First-principles data

1. tetragonal AgF4K2Tl (P4/mmm, tetragonal): r2SCAN formation energy -2.18 eV/atom
2. Li5H (R-3m): r2SCAN formation energy -0.12 eV/atom
3. tetragonal BaOs2P2 (I4/mmm, tetragonal): PBEsol product of λ and the phonons' mean square energy 144 meV², logarithmic mean energy of the phonons that couple 14.1 meV
4. CsPdTe2 (Cmce): r2SCAN+rVV10 formation energy -0.73 eV/atom
5. trigonal ClNOY2 (P3m1, trigonal): r2SCAN+D4 formation energy -2.86 eV/atom
6. rhombohedral AgAs4PSn4 (R-3m, rhombohedral): r2SCAN, from the optical spectrum plasma energy of the free electrons 6.01 eV
7. monoclinic AsTe2Tl (P2/c, monoclinic): r2SCAN, of the electrons alone, at long wavelengths refractive index 5.020, birefringence 1.100
8. tetragonal BiCl2LaO2 (P4mm, tetragonal): r2SCAN formation energy -2.45 eV/atom
9. monoclinic Na2O6SbTa (P21/c, monoclinic): r2SCAN volume 11.5 Å³/atom
10. Sc5Al3O12 (Ia-3d): r2SCAN static dielectric constant 38.6
11. tetragonal As3SiZr2 (P-4m2, tetragonal): PBEsol resistivity at 300 K 26.6 μΩ cm
12. tetragonal CaO4W (I41/a, tetragonal): HSE06 volume 13.2 Å³/atom [measured: volume 13.02 Å³/atom (298 K, diffraction)]
13. Li3TiSbO6 (C2): r2SCAN magnetic moment 0.00 μB/atom
14. cubic Al3B4Na3O12 (I-43d, cubic): r2SCAN, of the electrons alone, at long wavelengths refractive index 1.453, birefringence 0.000
15. orthorhombic MgP2Sr2 (Cmc21, orthorhombic): r2SCAN+rVV10 density 3.26 g/cm³, energy above competing phases -26 meV/atom, cohesive energy 3.80 eV/atom
16. orthorhombic Br3Li2Rb (Immm, orthorhombic): HSE06 computed least direct gap 5.51 eV
17. Pt7Sb (Fm-3m): r2SCAN density 19.40 g/cm³, energy above competing phases 34 meV/atom, cohesive energy 5.39 eV/atom, states at Fermi level 1.17 per eV per atom
18. CdSnO3 (R3c): r2SCAN magnetic moment 0.00 μB/atom
19. tetragonal Al2KNaSe4 (P4/mcc, tetragonal): r2SCAN+rVV10 density 3.73 g/cm³, energy above competing phases 19 meV/atom, cohesive energy 3.80 eV/atom
20. orthorhombic Ag2Cl5K3 (Imm2, orthorhombic): r2SCAN+rVV10 magnetic moment 0.00 μB/atom
21. orthorhombic Cd3Te4Zn (Pmn21, orthorhombic): r2SCAN+rVV10 volume 32.9 Å³/atom
22. BaHgO2 (R-3m): r2SCAN with independent particles and HSE06's gap electronic permittivity by independent particles 3.53, Abbe number 23.7, spread of the onset of absorption between polarisations 0.37 eV, absorption coefficient at 589 nm 0.00 per μm
23. trigonal H2K3 (P-3m1, trigonal): rev-vdW-DF2 magnetic moment 0.00 μB/atom
24. cubic AgCl6Cs2Sc (Fm-3m, cubic): HSE06+D3 magnetic moment 0.00 μB/atom